Computed values

FeCo2Pt (Pmm2) by EAM (force field) -> Hill shear modulus 44.59 GPa, E$_{Hill}$ 124.7 GPa, Voigt-Reuss-Hill Poisson ratio ν$_{VRH}$ 0.398, longitudinal wave speed c$_L$ in a polycrystal 4.462 km/s, shear sound speed (polycrystalline) 1.839 km/s, Debye temperature from elastic constants 273.6 K
rhombohedral TaS$_2$ (R$\bar{3}$m), ε$_{biax}$ = -1.5% in the (0001) plane by PBE+D3(BJ) -> lattice parameter along the a axis 3.278 Å, c-axis length 35.40 Å, density 7.412 g/cm3, avg. NN distance r$_{NN}$ 2.457 Å, minimum distance from Ta to its nearest neighbors 2.456 Å, distance from Ta to its farthest first-shell neighbor 2.459 Å [experimental value: unstrained TaS2 (hexagonal): density = 6.86 g/cm³ (298 K); unstrained TaS2 (γ, C19 type, R-3m): a = 3.32 Å (X-ray diffraction)]
tetragonal MnCoPt$_3$Ni$_3$ (P$\bar{4}$m2), ε$_{biax}$ = -2.25% in the (001) plane by r2SCAN -> N(E) within ~0.2 eV of E$_F$ 1.166 states/eV per atom, spin polarization P close to the Fermi level 16.08 %, maximum site-projected spin moment 3.557 μ_B
tetragonal Ba$_2$Zr$_6$BCl$_{17}$ (I4/m) by PBEsol -> lattice parameter along the a axis 11.45 Å, c-axis length 9.848 Å, density 3.693 g/cm3, avg. NN distance r$_{NN}$ 2.527 Å, minimum distance from Zr to its nearest neighbors 2.281 Å, distance from Zr to its farthest first-shell neighbor 2.643 Å [experimental value: a = 11.473, c = 9.881 Å (diffraction)]
tetragonal ScAsO$_4$ (I$\bar{4}$) by CHGNet 0.3.0 (machine-learned potential) -> cell volume per atom 22.1 Å³ per atom
Hf2Zr2S3Se5 (P3m1), +3% biaxial strain in the (0001) plane, other dimensions held by PW91 -> m$_e$* 0.55 m_0
B2 TiPt (Pm$\bar{3}$m), P = 9 GPa by PBEsol (remark: without LO-TO splitting) -> highest phonon wavenumber at q = 0 (without LO–TO splitting) 176 cm⁻¹
trigonal Pd$_3$P$_2$S$_8$ (P$\bar{3}$m1), ε$_{biax}$ = -1.5% in the (0001) plane by rev-vdW-DF2 -> calculated energy band gap 1.31 eV [experimental value: unstrained Pd3P2S8 (P-3m1): band gap = 2.12 eV]
Al4As3P (P-43m) by PBEsol -> Hill shear modulus 39.51 GPa, E$_{Hill}$ 100.3 GPa, elastic constant C$_{11}$ 108.0 GPa, elastic constant C$_{12}$ 54.56 GPa, elastic constant C$_{44}$ 51.37 GPa
rhombohedral ordered Sn$_{0.2}$Si$_{0.8}$C (R3m), +6.75% [1$\bar{1}$00]/[0001] shear strain by PBE -> hole effective mass m$_h$* harmonically averaged over directions 0.619 m_0, E$_{strain}$ 20.74 meV per atom, shearing stress (τ) 8.522 GPa
monoclinic Zn$_4$S$_3$O (Cm) by HSE06@PBE -> calculated minimum direct band gap 1.877 eV
hexagonal Nb$_2$Co$_{12}$P$_7$ (P$\bar{6}$) by PBE -> magnetic moment 0.35 Bohr magnetons per atom
monoclinic TiSi$_3$O$_8$ (P2/m) by PBEsol -> formation energy from the elements -2.87 eV per atom
wurtzite HgSe by PET-OMat-S (machine-learned potential) -> cell volume per atom 30.9 Å³ per atom [experimental value: HgSe (F-43m): volume = 28.15 Å³/atom (diffraction)]
orthorhombic Ti$_8$CN$_3$ (C222), P = 8 GPa by r²SCAN+rVV10 -> calculated energy band gap 0.00 eV
rhombohedral HfZrWMo$_3$ (R3m) by PET-OMat-S (machine-learned potential) -> lowest zone-centre optic mode frequency (negative when imaginary) 126.1 cm⁻¹
orthorhombic SnC$_2$O$_6$ (C222) by LDA -> m$_e$* 0.66 m_0
rhombohedral NiSnAs$_2$ (R3m), uniaxial strain ∥ [11$\bar{2}$0]: +2% by PBE -> average lateral strain -0.771 %
Sc4BN5 (C2/m) by PBEsol -> formation energy from the elements -1.28 eV per atom
NaNbO3 (Amm2) by PBEsol -> Debye temperature from elastic constants 474.1 K
face-centered cubic Ag by PBE -> cell volume per atom 17.8 Å³ per atom [experimental value: volume = 17.06 Å³/atom (diffraction)]
hexagonal HfMn$_6$Sn$_6$ (P6/mmm) by PBEsol -> lattice parameter along the a axis 5.315 Å, c-axis length 8.813 Å, density 9.398 g/cm3, avg. NN distance r$_{NN}$ 2.699 Å [experimental value: a = 5.449, c = 8.977 Å (300 K, neutron powder diffraction)]
magnesite (MgCO$_3$), uniaxial strain ∥ [11$\bar{2}$0]: +3.6% by PET-OMat-S (machine-learned potential) -> E$_{strain}$ 7.526 meV per atom, uniaxial stress (tension positive) 6.614 GPa
Zr4Hf3N7 (C2/m) by WC -> N(E) within ~0.4 eV of E$_F$ 0.298 states/eV per atom
TiO2-II (Pbcn), -1.5% biaxial strain in the (010) plane by PBE (remark: doubtful) -> m$_e$* 2.09 m_0 [experimental value: unstrained TiO2 (anatase, I41/amd): electron mass = 1 m_e (single crystal)]